Meep, on r2SCAN+rVV10 predicts that Cd2InBi5 (Cm, monoclinic) has a wire-grid polarizer extinction ratio at 193 nm of 4.5 dB and a wire-grid transmittance T at λ = 193 nm of 27 %.
DFT-r2SCAN gives Pr3GaSe2 (Immm, orthorhombic) a bulk elastic modulus of 66 GPa.
r2SCAN+U predicts that orthoferrite TbFeO3 has a volume of 11.3 Å3/atom. Experiment gives it a volume of 11.39 Å³/atom (diffraction).
Boltzmann equation in r2SCAN+rVV10, with Zn's mass set to 112.4 gives AgZn2GaSe4 (Cm) (temperature: 300, grain: 20, mass of: Zn, mass: 112.4) a wave-like tunneling fraction of the lattice thermal conductivity at 300 K from the Boltzmann transport equation in r2SCAN with the mass of one element altered of 9.00 %, a four-phonon contribution to the total scattering rate of heat-carrying phonons at 300 K with one element's mass modified (BTE, r2SCAN) of 29.0 %, a Λ_50 at 300 K (phonon BTE, r2SCAN, mass of one element changed) of 9.1 nm, a κ_L along a at 300 K (BTE, r2SCAN, one element's mass modified) of 1.03 W m⁻¹ K⁻¹, a κ_L along b at 300 K (r2SCAN, phonon BTE, modified mass for one element) of 1.59 W m⁻¹ K⁻¹ and a c-axis lattice thermal conductivity at 300 K from the Boltzmann transport equation in r2SCAN with the atomic mass of one element altered of 0.98 W m⁻¹ K⁻¹.
DFT-r2SCAN gives the (21-30) surface plane of Sc6RhTe2 (P-62m, hexagonal) a surface energy per unit area of 0.94 J m-2.
DFT-r2SCAN predicts that the (011) surface plane of TaNbCu2Al2 (Amm2, orthorhombic) has a surface energy per unit area of 2.37 J m-2.
r2SCANh gives ilmenite-type KSbO3 a calculated energy gap of 4.57 eV.
DFT-r2SCAN gives the (100) surface plane of CaCu2O2 (I41/amd, tetragonal) an E_vac − E_VBM of 3.97 eV.